Simulation summary

Within r²SCAN, from the optical spectrum, Sc4CI5 (C2/m) is found to have a plasma energy of the free electrons of 1.55 eV.

Within r²SCAN+rVV10, LiF2 (C2/m, no. 12) is found to have a volume of 10.8 Å³/atom.

NiLi2C (P6/mmm, no. 191) was studied in r²SCAN+rVV10, where its density equals 3.00 g/cm³, its cohesive energy equals 3.81 eV/atom and its states at Fermi level equals 0.256 per eV per atom.

Mg2PI (R-3m) was studied in HSE06, where its computed least direct gap equals 3.48 eV.

Within r2SCAN, beta1-ZnNi is found to have a volume of 11.6 Å³/atom. When it is measured, the volume is 12.19 Å³/atom (diffraction).

Within r2SCAN, AlTcSc2 (P4/mmm, no. 123) is found to have a density of 4.95 g/cm³, a cohesive energy of 4.83 eV/atom and a states at Fermi level of 0.746 per eV per atom.

Ta2NaRbO6 (Pmm2, no. 25) was studied in HSE06, where its computed least direct gap equals 3.79 eV.

cesium hexachloropalladate (Cs2PdCl6) (I4/mmm, no. 139) was studied in r²SCAN+rVV10, where its volume equals 28.1 Å³/atom.

Sr3Ru(CN)4 (P1) was studied in r²SCAN, of the electrons alone, at long wavelengths, where its birefringence equals 0.335 and its refractive index equals 2.274.

MgLi2F4 (Cmmm, no. 65) was studied in r²SCAN, of the electrons alone, at long wavelengths, where its refractive index equals 1.375 and its birefringence equals 0.019.

Ni3MgSr2N3 (Amm2, no. 38) was studied in r2SCAN, where its volume equals 16.0 Å³/atom.

Within the Bethe-Salpeter equation (on r²SCAN's bands), BiKO2 (C2/c, no. 15) is found to have a binding energy of the lowest singlet exciton by the Bethe-Salpeter equation of 0.389 eV.